Calculated properties

* tetragonal Ca₂TiSnO₆ [P4/mmm, tetragonal], pressurized to 9 GPa: GLLB-SC (remark: doubtful) directionally averaged hole effective mass (harmonic mean) 1.042 m0
* PtAg3 [Pm-3m]: DFT (PBEsol) lowest optical-branch frequency at the BZ center (negative for an imaginary mode) 117.7 1/cm
* pyrochlore AgTaO₃ [Fd-3m, cubic], +2.4% (110) biaxial strain: DFT (r2SCAN) mean atomic volume 14.6 Å3/atom [experiment: unstrained AgTaO3 (R3c): volume 12.10 Å³/atom (diffraction)]
* trigonal ordered MoS₀.₂₅Te₁.₇₅ [P3m1, trigonal], under +1.5% shear between [1-100] and [11-20]: rev-vdW-DF2 average distance from each atom to its closest neighbor 2.677 Å, shortest Te–neighbor distance in the first coordination shell 2.716 Å, d_max from Te to its first coordination shell 2.745 Å
* AlB2-type WB₂: DFT (PBEsol) calculated density 13.08 g/cm³, average distance from each atom to its closest neighbor 1.961 Å, unit cell dimension a 3.013 Å, lattice constant c 3.319 Å, average W-site bond length (12 nearest neighbors) 2.404 Å [experiment: a = 3.02, c = 3.05 Å (diffraction); WB2 (hexagonal): density 12.75 g/cm³]
* rhombohedral Bi₈Te₉ [R-3m, rhombohedral]: GFN1-xTB (tight binding) mean atomic volume 30.8 Å3/atom [experiment: volume 34.02 Å³/atom (diffraction)]
* YScTa2O8 [P2], +1% biaxial strain in the (001) plane: DFT (PBEsol) d_max from Sc to its first coordination shell 2.213 Å, (001) out-of-plane strain -0.738 %
* CaMgF4 [Cmmm], +1.2% uniaxial strain along [100]: TPSS calculated min. direct gap 7.188 eV